Ni4Si3 (Pmc2_1, #26) was studied in r2SCAN, where its cell volume per atom equals 11.4 Å³/atom.
Within r²SCAN+rVV10, ScCaSrO3Cl (P4/nmm, #129) is found to have a cell volume per atom of 15.7 Å³/atom.
Within r2SCAN, Sr3Nb2CS4 (P21/c) is found to have a cell volume per atom of 22.8 Å³/atom.
Si2Sb3 (C2/c, #15) was studied in r²SCAN+rVV10, where its cell volume per atom equals 27.0 Å³/atom.
Within r2SCAN, Pd6NiSe4 (P2_12_12, #18) is found to have a cell volume per atom of 17.2 Å³/atom.
Ba2O(O2) (C2/m) was studied in r2SCAN, where its cell volume per atom equals 18.8 Å³/atom.
Within r²SCAN+U, Ca3V2O7 (Cmc21) is found to have a cell volume per atom of 11.6 Å³/atom.
BrF (P212121) was studied in r²SCAN+rVV10, where its cell volume per atom equals 21.9 Å³/atom.
rhodium vanadate (P4_3, #78) was studied in r2SCAN, where its cell volume per atom equals 10.3 Å³/atom.
Within r2SCAN, MoHf2O5 (P-1, #2) is found to have a cell volume per atom of 12.3 Å³/atom.
AgCu2Mg (Fm-3m, #225) was studied in r2SCAN, where its cell volume per atom equals 14.5 Å³/atom.
Na10Ni7Al12O36 (C2) was studied in r2SCAN, where its cell volume per atom equals 10.3 Å³/atom.
Within r2SCAN, calcium nitride (Pnma, #62) (without spin polarization) is found to have a cell volume per atom of 16.8 Å³/atom.
chromium vanadate-III was studied in r²SCAN+U, where its cell volume per atom equals 11.5 Å³/atom. In experiments on it, the volume is 11.38 Å³/atom (diffraction).
PtY2Se4 (P4_2/n, #86) was studied in r²SCAN+rVV10, where its cell volume per atom equals 24.6 Å³/atom.
Within HSE06, RhPt5Ca6F24 (P-1, #2) is found to have a cell volume per atom of 14.1 Å³/atom.